[PBE] TmAu₂ (space group I4/mmm, no. 139): mean atomic volume = 20.5 Å^3/atom [expt.: volume 19.69 Å³/atom (diffraction)]
[r2SCAN+U] 6H-RbMnCl₃: net magnetization = 0.00 μ_B/atom